{"compound": "Ag2Al3", "space_group": "No. 164", "system": "-1.5% uniaxial strain parallel to [0001]", "method": "DFT-r2SCAN", "average lateral strain [%]": 0.333}
{"compound": "PbTiCSn", "space_group": "No. 156", "method": "rev-vdW-DF2", "electronic DOS in a window of about ±0.4 eV centered on the Fermi energy [states/eV per atom]": 0.510}
{"compound": "ReSb4", "space_group": "P-1", "system": "-0.5% biaxial strain in the (100) plane", "method": "DFT-PBEsol", "maximum first-shell bond length around rhenium [Å]": 2.717, "out-of-plane strain ε⊥ for the (100) orientation [%]": 0.330}
{"compound": "HfMoSe10", "system": "sheet", "method": "DFT-PBE", "remark": "doubtful", "WF [eV]": 4.4}
{"compound": "ordered Ga0.5Al0.5N", "space_group": "No. 156", "system": "(0001) plane strained biaxially by +2%, remaining dimensions unchanged", "method": "DFT-PBE", "remark": "doubtful: it includes the strain energy of another functional's geometry", "energy difference ΔE with respect to the unstrained lattice [meV/atom]": 1.041}
{"compound": "RuWCN", "space_group": "No. 25", "method": "DFT-PBEsol", "crystal density [g/cm³]": 12.97, "average nearest-neighbour interatomic distance [Å]": 2.144, "lattice parameter a [Å]": 2.808, "unit cell dimension b [Å]": 2.924, "unit-cell parameter c [Å]": 4.848, "average Ru-site bond length (6 nearest neighbors) [Å]": 2.175}
{"compound": "L12 TiAl3", "space_group": "No. 221", "method": "SevenNet-0 (machine-learned potential)", "formation enthalpy [eV/atom]": -0.5, "measured": "TiAl3 (I4/mmm): formation enthalpy = -149.6 kJ/mol, or -0.38763 eV/atom (from fcc Al and alpha-Ti)"}
{"compound": "ScIn2AlN4", "space_group": "No. 65", "method": "DFT-PBEsol", "remark": "without LO-TO splitting", "top zone-centre optical mode [cm^-1]": 645}
{"compound": "V", "space_group": "Im-3m", "system": "at 10 GPa", "method": "DFT-PBEsol", "volume per atom [Å³/atom]": 12, "measured": "V (Im-3m) at ambient pressure: volume = 13.83 Å³/atom (diffraction)"}
{"compound": "Ga4AlAsPSb3", "space_group": "No. 8", "system": "-1.5% uniaxial strain parallel to [001]", "method": "PET-MAD-S 1.6+D3(BJ) (machine-learned potential)", "energy difference ΔE with respect to the unstrained lattice [meV/atom]": 2.091, "axial stress under uniaxial loading (tensile positive) [GPa]": -1.741}
{"compound": "ScAuSTe", "space_group": "Pmm2", "method": "PET-OMAD-S (machine-learned potential)", "remark": "without LO-TO splitting", "top zone-centre optical mode [cm^-1]": 344}
{"compound": "ordered Cd0.25Zn0.75O", "space_group": "No. 156", "system": "[0001] axis strained by +4.5%, remaining dimensions unchanged", "method": "DFT-PBEsol", "remark": "doubtful: the gap is so narrow that the bands may be crossed or inverted", "computed Eg^dir [eV]": 0.052, "measured": "Cd0.25Zn0.75O (alloy, P63mc): band gap = 2.46 eV (film, near-band-edge luminescence)"}
{"compound": "In2PAs", "space_group": "R3m", "method": "r2SCAN+D3(BJ)", "electron effective mass m* [m₀]": 0.04}
{"compound": "Hg2WO4", "space_group": "No. 15", "method": "r2SCAN+rVV10", "formation enthalpy [eV/atom]": -1.5, "measured": "Hg2WO4 (phase not stated): formation enthalpy = -958 kJ/mol (298 K)"}
{"compound": "ScIn3O6", "space_group": "No. 164", "method": "AM05", "computed band gap [eV]": 1.1}
{"compound": "wurtzite GaN", "system": "-1% uniaxial strain parallel to [1-100]", "method": "GW (G0W0@PBE)", "computed Eg^dir [eV]": 2.533, "measured": "unstrained GaN (2H, P63mc): band gap = 3.39 eV (direct)"}
{"compound": "Pb2FeNbO6", "space_group": "No. 225", "system": "(001)-layered antiferromagnetic order", "method": "DFT-PBEsol", "largest single-site spin moment (m_max) [μB]": 0.749, "energy difference E − E(FM start) [meV per Fe atom]": 96.98, "measured": "PbFe0.5Nb0.5O3 (alloy, rhombohedral perovskite, R3): ordered moment = 2.55 μB (polycrystal, for Fe, 4.2 K, neutron diffraction)"}
{"compound": "Ba2PbTi3O9", "space_group": "P4/mmm", "method": "MACE-MPA-0+D3(BJ) (machine-learned potential)", "formation enthalpy [eV/atom]": -3.0}
{"compound": "ordered Si0.5Ge0.5", "space_group": "No. 44", "system": "(001) biaxial strain, ε = +2%", "method": "DFT-PBE", "remark": "without LO-TO splitting", "top zone-centre optical mode [cm^-1]": 446, "measured": "Si0.5Ge0.5 (diamond-type random alloy, Fd-3m): highest zone-centre phonon = 490 cm⁻¹ (film, 300 K, Raman scattering)"}
{"compound": "wurtzite MgSe", "method": "MACE-MPA-0 (machine-learned potential)", "volume per atom [Å³/atom]": 27}
{"compound": "ordered In0.5Al1.5O3", "space_group": "No. 146", "method": "DFT-PBEsol", "formation enthalpy [eV/atom]": -2.7}
{"compound": "Hf2ZrTiO8", "space_group": "No. 111", "system": "(001) plane strained biaxially by +2.4%, remaining dimensions unchanged", "method": "PW91", "computed band gap [eV]": 3.2}
{"compound": "Ti3MoN2", "space_group": "No. 44", "system": "+3% uniaxial strain parallel to [001]", "method": "PET-OMat-S (machine-learned potential)", "volume per atom [Å³/atom]": 13}
{"compound": "CoPd2Ni", "space_group": "No. 25", "method": "MACE-MPA-0 (machine-learned potential)", "remark": "without LO-TO splitting", "top zone-centre optical mode [cm^-1]": 222}